We ran DFT (PBE) on orthorhombic Co2TaGe2 (Pbcm, No. 57) and found that its lattice constant a is 7.489 Å, its lattice constant b is 6.954 Å and its lattice constant c is 5.173 Å.

When trigonal AlGaN2 (P3m1, No. 156) is calculated with DFT (PBE), the lattice constant a is 3.172 Å, the lattice constant c is 5.143 Å, the density is 4.621 g/cm³, the mean distance to the nearest neighbour is 1.922 Å, the shortest distance from N to its first shell of neighbours is 1.909 Å and the longest distance from N to its first shell of neighbours is 1.983 Å.

In experiments on unstrained TiO2 (rutile, P42/mnm), the density is 4.1 g/cm³ (powder). In experiments on unstrained TiO2 (tP6, P42/mnm), a = 4.59 Å. When rutile titanium dioxide (P42/mnm, No. 136) (under uniaxial strain of +1.5% in the [001] direction) is calculated with DFT (PBEsol), the lattice constant a is 4.568 Å, the lattice constant c is 2.983 Å, the density is 4.262 g/cm³, the mean distance to the nearest neighbour is 1.954 Å, the shortest distance from O to its first shell of neighbours is 1.954 Å and the longest distance from O to its first shell of neighbours is 1.968 Å.

As measured, Cu3AsS4 (Pmn21) has a = 7.426, b = 6.452, c = 6.163 Å (diffraction, on the paper's own axes). As measured, unstrained Cu3AsS4 (enargite, Pmn21) has a density of 4.47 g/cm³. When orthorhombic Cu3AsS4 (Pmn21, No. 31) (+1.5% isotropic strain within the (001) plane) is calculated with DFT (PBEsol), the lattice constant a is 7.443 Å, the lattice constant b is 6.458 Å, the lattice constant c is 6.035 Å, the density is 4.509 g/cm³, the mean distance to the nearest neighbour is 2.262 Å and the shortest distance from Cu to its first shell of neighbours is 2.259 Å.